Computed values

When a neutral Sb vacancy in Rb3K2AgSb2 (space group R-3m) (32-atom cell) is calculated with PBEsol (remark: doubtful), the net spin moment of the cell is 0.500 μB and the largest spin moment on one atom is 0.012 μB.
We ran r2SCAN on a neutral Sr_Mg center in SrMg2Rh2 (space group #127) (30-site supercell) and found that its density of states within about 0.4 eV of the Fermi level is 0.387 states/eV per atom.
We ran vdW-DF3-opt2 on KTlCdSnTe4(0 1 0) (space group #23) (16.8 Å thick film) and found that its ionization energy is 5.7 eV.
We ran HSE06 on a Zr_Nb center in TaNbW2 (space group #216) (sublattice concentration 1/8) and found that its substitution energy is 0.8 eV.
We ran rSCAN on CaMg3Al8 (space group #156) and found that its density of states within about 0.4 eV of the Fermi level is 0.409 states/eV per atom.
We ran HISS on Ba3GeO(0 0 1) (space group #62) (7.4 Å thick film) (remark: doubtful: it includes the strain energy of another functional's geometry) and found that its surface energy is 0.4 J/m².
When a neutral In_P center (next to 4 Ga) in InGa3P3Sb (space group #6) (relative to the pure elements, supercell of 32 atoms) is calculated with SevenNet-0 (machine-learned potential), the formation energy is 1.4 eV.
When Pd3Au4Bi (space group #139) is calculated with SOGGA, the density of states within about 0.4 eV of the Fermi level is 0.521 states/eV per atom.
We ran r2SCAN on a Ba_La center (next to 4 Ga and 10 La) in La8FeGa2 (space group #2) (sublattice concentration 1/24) and found that its substitution energy is 0.4 eV.
We ran r2SCAN on a Hg_Ag center in AgVF6 (space group #148) (sublattice concentration 1/4) and found that its calculated widest gap near the Fermi level is 0.507 eV and its calculated gap between filled and empty levels is 0.000 eV.
When a neutral S_Se center (next to 4 Zn) in Mg2Zn4S3Se3 (space group #8) (48-site supercell) is calculated with HSE06, the calculated widest gap near the Fermi level is 2.904 eV and the calculated gap between filled and empty levels is 2.904 eV.
When MgScCuZn (space group #216) is calculated with PBEsol, the bulk modulus is 81 GPa.
When a neutral Ag_Cu center (12-fold site) in AgCu5P (space group #123) (relative to the pure elements, supercell of 28 atoms) is calculated with HSE06 (remark: doubtful: it includes the strain energy of another functional's geometry), the formation energy is 0.2 eV.
When a Hg_In center (site 2 of 2) in CsYIn2Cl6 (space group #146) (sublattice concentration 1/6) is calculated with PBEsol, the calculated widest gap near the Fermi level is 2.631 eV and the calculated gap between filled and empty levels is 0.228 eV.
When La3Pd2Pt2Ga4 (space group Immm) is calculated with PBEsol, the bulk modulus is 100 GPa.
We ran BEEF-vdW on a neutral Al-on-Sb antisite (site 2 of 2) in Ga5AlN3Sb3 (space group Cm) (36-atom cell, from the pure elements) (remark: doubtful: it includes the strain energy of another functional's geometry) and found that its formation energy is 1.3 eV.
When the (11-20) surface of In2PAs (space group P-6m2) (3.9 Å film) is calculated with MS-B86bl (remark: doubtful: it includes the strain energy of another functional's geometry), the surface energy is 0.2 J/m².
We ran vdW-DF-cx on SrNi4P2 (space group #136) and found that its density of states within about 0.4 eV of the Fermi level is 0.750 states/eV per atom.
We ran HSE06 on CrPt3 (space group #194) and found that its magnetic moment is 0.6 μB per atom. As measured, Cr0.25Pt0.75 (Pm-3m) has a saturation moment per atom of 0.63 μB (spontaneous magnetization).
We ran PBEsol on Zn8S3O2SeTe2 (space group #25) and found that its volume is 19 Å³ per atom.
When the (010) surface of Cd2Hg2ZnS5 (space group Cm) (8.1 Å film) is calculated with PBEsol, the ionization energy is 5.8 eV.
When YScIn2N4(1 0 0) (space group #119) (11.8 Å thick film) is calculated with PET-OMAD-S (machine-learned potential), the surface energy is 0.9 J/m².
We ran LDA on CoSi(1 0 0) (space group #62) (7.9 Å thick film) and found that its density of states within about 0.2 eV of the Fermi level is 0.950 states/eV per atom, its spin polarisation near the Fermi level is -6.36 % and its largest spin moment on one atom is 0.450 μB.
When a neutral Al_Ga center (site 2 of 3) in Ga2AlP3 (space group #115) (relative to the pure elements, supercell of 48 atoms) is calculated with SevenNet-l3i5+D3(BJ) (machine-learned potential), the formation energy is -0.4 eV.